First-principles data

We ran PBEsol on Rb3OI (space group Pm-3m) and found that its volume per atom is 33.9 Å^3/atom. We ran r2SCAN on Ni2B (space group I4/mcm) (at 4.5 GPa) and found that its volume per atom is 8.4 Å^3/atom. In experiments on Ni2B (I4/mcm) at ambient pressure, the volume is 8.82 Å³/atom (diffraction). When MnRh2Ga (space group Fm-3m) is calculated with LDA, the volume per atom is 13.0 Å^3/atom. When MgZn2SeTe2 (space group P3m1) (+3.6% uniaxial strain along [0001]) is calculated with LDA, the volume per atom is 26.9 Å^3/atom. We ran PBEsol on Cs3ClBr2 (space group Immm) and found that its volume per atom is 44.7 Å^3/atom. When Li3PS4 (space group P-43m) is calculated with SevenNet-0 (machine-learned potential), the volume per atom is 26.8 Å^3/atom. When RuNO2F6 (space group Cmmm) (at 6 GPa) is calculated with rVV10, the volume per atom is 11.2 Å^3/atom. When Mg2ZnCd2S2Te3 (space group Cm) is calculated with MACE-MPA-0 (machine-learned potential), the volume per atom is 29.9 Å^3/atom.